Calculated properties

## LiMg4GaSi (P4/mmm)
DFT (r2SCAN) results
formation energy: -0.18 eV per atom

## Rb2Na2Sn2Sb2BrCl (R3m, no. 160)
HSE06+D3 results
formation energy: -0.99 eV per atom

## SrB2O4 (Pbcn)
r²SCAN0 results
formation energy: -2.96 eV per atom

## Ca2ZrSnN4 (R-3m)
r²SCAN+rVV10 results
formation energy: -1.27 eV per atom

## Na4WO5 (P-1)
DFT (r2SCAN) results
formation energy: -2.20 eV per atom

## Cs4MgBi2 (I4/mcm)
DFT (r2SCAN) results
formation energy: -0.46 eV per atom

## SnGeS2 (Pmc21, no. 26)
r²SCAN+rVV10 results
formation energy: -0.39 eV per atom

## PaOs2 (Cmc21, no. 36)
DFT (r2SCAN) results
formation energy: -0.33 eV per atom

## silica (Fdd2, no. 43)
DFT (r2SCAN) results
formation energy: -2.97 eV per atom
experiment: SiO2 (P3221): formation enthalpy = -910.6 kJ/mol (298.15 K, CODATA key value)

## CdZnSb3As (P41, no. 76)
DFT (r2SCAN) results
formation energy: -0.09 eV per atom

## In2Ga4O9 (P63/mcm, no. 193)
DFT (r2SCAN) results
formation energy: -1.98 eV per atom

## KBaInWO6 (F-43m, no. 216)
DFT (r2SCAN) results
formation energy: -2.48 eV per atom